First-principles data

With r2SCAN, we obtain for Au1 O4 P1 (C2/c, monoclinic) an aa component of the lattice thermal conductivity tensor at 300 K (BTE with r2SCAN force constants) of 16.41 W/mK, a r2SCAN lattice thermal conductivity κL in the b direction at 300 K from the phonon Boltzmann equation of 5.49 W/mK, a κph ∥ c (300 K, BTE, r2SCAN) of 14.48 W/mK, a r2SCAN BTE mean free path Λ50 at 50% thermal conductivity accumulation at 300 K of 68.8 nm, a Tr(κL)/3 of the isotopically pure material at 300 K (BTE, r2SCAN functional) of 11.95 W/mK and a r2SCAN BTE 4ph share of heat-carrying phonon scattering at T = 300 K of 21.7 %. Calculations on Cu3 Se1 Te3 V1 (R3m, rhombohedral) with r2SCAN yield an aa component of the lattice thermal conductivity tensor at 300 K (BTE with r2SCAN force constants) of 6.00 W/mK, a r2SCAN lattice thermal conductivity κL in the b direction at 300 K from the phonon Boltzmann equation of 6.00 W/mK, a κph ∥ c (300 K, BTE, r2SCAN) of 6.14 W/mK, a r2SCAN BTE mean free path Λ50 at 50% thermal conductivity accumulation at 300 K of 94.0 nm, a Tr(κL)/3 of the isotopically pure material at 300 K (BTE, r2SCAN functional) of 6.18 W/mK and a r2SCAN BTE 4ph share of heat-carrying phonon scattering at T = 300 K of 10.6 %. With r2SCAN, we obtain for ordered Sr0.5Ca0.5P (P-62m, hexagonal) an aa component of the lattice thermal conductivity tensor at 300 K (BTE with r2SCAN force constants) of 5.10 W/mK, a r2SCAN lattice thermal conductivity κL in the b direction at 300 K from the phonon Boltzmann equation of 5.10 W/mK, a κph ∥ c (300 K, BTE, r2SCAN) of 5.53 W/mK, a r2SCAN BTE mean free path Λ50 at 50% thermal conductivity accumulation at 300 K of 34.4 nm, a Tr(κL)/3 of the isotopically pure material at 300 K (BTE, r2SCAN functional) of 5.29 W/mK and a r2SCAN BTE 4ph share of heat-carrying phonon scattering at T = 300 K of 5.0 %. With r2SCAN+rVV10, we obtain for perovskite CaZrS3 (Pnma, orthorhombic) an aa component of the lattice thermal conductivity tensor at 300 K (BTE with r2SCAN force constants) of 2.40 W/mK, a r2SCAN lattice thermal conductivity κL in the b direction at 300 K from the phonon Boltzmann equation of 2.34 W/mK, a κph ∥ c (300 K, BTE, r2SCAN) of 2.17 W/mK, a r2SCAN BTE mean free path Λ50 at 50% thermal conductivity accumulation at 300 K of 21.3 nm, a Tr(κL)/3 of the isotopically pure material at 300 K (BTE, r2SCAN functional) of 2.32 W/mK and a r2SCAN BTE 4ph share of heat-carrying phonon scattering at T = 300 K of 11.6 %. With r2SCAN, we obtain for Lu1 Na1 O2 (R-3m, rhombohedral) an aa component of the lattice thermal conductivity tensor at 300 K (BTE with r2SCAN force constants) of 13.82 W/mK, a r2SCAN lattice thermal conductivity κL in the b direction at 300 K from the phonon Boltzmann equation of 13.82 W/mK, a κph ∥ c (300 K, BTE, r2SCAN) of 5.05 W/mK, a r2SCAN BTE mean free path Λ50 at 50% thermal conductivity accumulation at 300 K of 37.3 nm, a Tr(κL)/3 of the isotopically pure material at 300 K (BTE, r2SCAN functional) of 10.90 W/mK and a r2SCAN BTE 4ph share of heat-carrying phonon scattering at T = 300 K of 8.7 %. With r2SCAN+rVV10, we obtain for ordered CdSe0.25S0.75 (Pmn2_1, orthorhombic) an aa component of the lattice thermal conductivity tensor at 300 K (BTE with r2SCAN force constants) of 5.96 W/mK, a r2SCAN lattice thermal conductivity κL in the b direction at 300 K from the phonon Boltzmann equation of 5.62 W/mK, a κph ∥ c (300 K, BTE, r2SCAN) of 5.97 W/mK, a r2SCAN BTE mean free path Λ50 at 50% thermal conductivity accumulation at 300 K of 139.5 nm, a Tr(κL)/3 of the isotopically pure material at 300 K (BTE, r2SCAN functional) of 5.96 W/mK and a r2SCAN BTE 4ph share of heat-carrying phonon scattering at T = 300 K of 35.5 %. Calculations on Cu1 K1 S3 Zr1 (Cmcm, orthorhombic) with r2SCAN yield an aa component of the lattice thermal conductivity tensor at 300 K (BTE with r2SCAN force constants) of 4.01 W/mK, a r2SCAN lattice thermal conductivity κL in the b direction at 300 K from the phonon Boltzmann equation of 0.82 W/mK, a κph ∥ c (300 K, BTE, r2SCAN) of 2.81 W/mK, a r2SCAN BTE mean free path Λ50 at 50% thermal conductivity accumulation at 300 K of 12.3 nm, a Tr(κL)/3 of the isotopically pure material at 300 K (BTE, r2SCAN functional) of 2.57 W/mK and a r2SCAN BTE 4ph share of heat-carrying phonon scattering at T = 300 K of 17.7 %. Calculations on C1 Ga2 S1 (I-42d, tetragonal) with r2SCAN yield an aa component of the lattice thermal conductivity tensor at 300 K (BTE with r2SCAN force constants) of 21.11 W/mK, a r2SCAN lattice thermal conductivity κL in the b direction at 300 K from the phonon Boltzmann equation of 21.11 W/mK, a κph ∥ c (300 K, BTE, r2SCAN) of 29.24 W/mK, a r2SCAN BTE mean free path Λ50 at 50% thermal conductivity accumulation at 300 K of 201.0 nm, a Tr(κL)/3 of the isotopically pure material at 300 K (BTE, r2SCAN functional) of 24.49 W/mK and a r2SCAN BTE 4ph share of heat-carrying phonon scattering at T = 300 K of 4.3 %. Calculations on defect chalcopyrite CdGa2Te4 with r2SCAN+rVV10 yield an aa component of the lattice thermal conductivity tensor at 300 K (BTE with r2SCAN force constants) of 3.32 W/mK, a r2SCAN lattice thermal conductivity κL in the b direction at 300 K from the phonon Boltzmann equation of 3.32 W/mK, a κph ∥ c (300 K, BTE, r2SCAN) of 3.84 W/mK, a r2SCAN BTE mean free path Λ50 at 50% thermal conductivity accumulation at 300 K of 76.8 nm, a Tr(κL)/3 of the isotopically pure material at 300 K (BTE, r2SCAN functional) of 3.55 W/mK and a r2SCAN BTE 4ph share of heat-carrying phonon scattering at T = 300 K of 10.0 %. With r2SCAN, we obtain for trigonal LiNbO3 an aa component of the lattice thermal conductivity tensor at 300 K (BTE with r2SCAN force constants) of 4.08 W/mK, a r2SCAN lattice thermal conductivity κL in the b direction at 300 K from the phonon Boltzmann equation of 4.08 W/mK, a κph ∥ c (300 K, BTE, r2SCAN) of 5.53 W/mK, a r2SCAN BTE mean free path Λ50 at 50% thermal conductivity accumulation at 300 K of 13.9 nm, a Tr(κL)/3 of the isotopically pure material at 300 K (BTE, r2SCAN functional) of 4.57 W/mK and a r2SCAN BTE 4ph share of heat-carrying phonon scattering at T = 300 K of 8.0 %. Measurements on it find a thermal conductivity of 4.5 W/(m K) (single crystal, in the basal plane, 300 K) and a thermal conductivity of 4.4 W/(m K) (single crystal, along c, 300 K). With r2SCAN+D4, we obtain for S1 Te1 W1 (P-3m1, trigonal) an aa component of the lattice thermal conductivity tensor at 300 K (BTE with r2SCAN force constants) of 44.01 W/mK, a r2SCAN lattice thermal conductivity κL in the b direction at 300 K from the phonon Boltzmann equation of 44.01 W/mK, a κph ∥ c (300 K, BTE, r2SCAN) of 1.36 W/mK, a r2SCAN BTE 4ph share of heat-carrying phonon scattering at T = 300 K of 3.0 %, a r2SCAN BTE mean free path Λ50 at 50% thermal conductivity accumulation at 300 K of 136.3 nm and a Tr(κL)/3 of the isotopically pure material at 300 K (BTE, r2SCAN functional) of 31.89 W/mK. With r2SCAN, we obtain for ordered chalcopyrite ZnSnP2 an aa component of the lattice thermal conductivity tensor at 300 K (BTE with r2SCAN force constants) of 37.85 W/mK, a r2SCAN lattice thermal conductivity κL in the b direction at 300 K from the phonon Boltzmann equation of 37.85 W/mK, a κph ∥ c (300 K, BTE, r2SCAN) of 38.68 W/mK, a r2SCAN BTE mean free path Λ50 at 50% thermal conductivity accumulation at 300 K of 404.9 nm, a Tr(κL)/3 of the isotopically pure material at 300 K (BTE, r2SCAN functional) of 43.50 W/mK and a r2SCAN BTE 4ph share of heat-carrying phonon scattering at T = 300 K of 14.5 %. In the lab, it shows a thermal conductivity of 4.2 W/(m K) (polycrystal, 300 K, flash thermal diffusivity). With r2SCAN, we obtain for BiAl2S4 (P4/nnc) an aa component of the lattice thermal conductivity tensor at 300 K (BTE with r2SCAN force constants) of 4.02 W/mK, a r2SCAN lattice thermal conductivity κL in the b direction at 300 K from the phonon Boltzmann equation of 4.02 W/mK, a κph ∥ c (300 K, BTE, r2SCAN) of 8.29 W/mK, a r2SCAN BTE mean free path Λ50 at 50% thermal conductivity accumulation at 300 K of 66.5 nm, a Tr(κL)/3 of the isotopically pure material at 300 K (BTE, r2SCAN functional) of 5.49 W/mK and a r2SCAN BTE 4ph share of heat-carrying phonon scattering at T = 300 K of 7.0 %. Calculations on coesite (SiO2) (C2/c) with r2SCAN+rVV10 yield an aa component of the lattice thermal conductivity tensor at 300 K (BTE with r2SCAN force constants) of 8.42 W/mK, a r2SCAN lattice thermal conductivity κL in the b direction at 300 K from the phonon Boltzmann equation of 6.61 W/mK, a κph ∥ c (300 K, BTE, r2SCAN) of 8.50 W/mK, a r2SCAN BTE mean free path Λ50 at 50% thermal conductivity accumulation at 300 K of 31.8 nm, a Tr(κL)/3 of the isotopically pure material at 300 K (BTE, r2SCAN functional) of 8.30 W/mK and a r2SCAN BTE 4ph share of heat-carrying phonon scattering at T = 300 K of 16.7 %. In experiments on SiO2 (hexagonal), the thermal conductivity is 13 W/(m K) (along c, 298 K). In experiments on SiO2 (quartz, P3121), the thermal conductivity is 7.24 W/(m K) (single crystal, in the basal plane, 273 K). Calculations on Be1 F6 K1 Y1 (P2_1/m, monoclinic) with r2SCAN yield an aa component of the lattice thermal conductivity tensor at 300 K (BTE with r2SCAN force constants) of 1.21 W/mK, a r2SCAN lattice thermal conductivity κL in the b direction at 300 K from the phonon Boltzmann equation of 1.51 W/mK, a κph ∥ c (300 K, BTE, r2SCAN) of 1.02 W/mK, a r2SCAN BTE mean free path Λ50 at 50% thermal conductivity accumulation at 300 K of 1.4 nm, a Tr(κL)/3 of the isotopically pure material at 300 K (BTE, r2SCAN functional) of 1.24 W/mK and a r2SCAN BTE 4ph share of heat-carrying phonon scattering at T = 300 K of 27.9 %. Calculations on Li2HfWO6 (R3) with r2SCAN yield an aa component of the lattice thermal conductivity tensor at 300 K (BTE with r2SCAN force constants) of 4.53 W/mK, a r2SCAN lattice thermal conductivity κL in the b direction at 300 K from the phonon Boltzmann equation of 4.53 W/mK, a κph ∥ c (300 K, BTE, r2SCAN) of 5.80 W/mK, a r2SCAN BTE mean free path Λ50 at 50% thermal conductivity accumulation at 300 K of 18.6 nm, a Tr(κL)/3 of the isotopically pure material at 300 K (BTE, r2SCAN functional) of 4.98 W/mK and a r2SCAN BTE 4ph share of heat-carrying phonon scattering at T = 300 K of 7.6 %.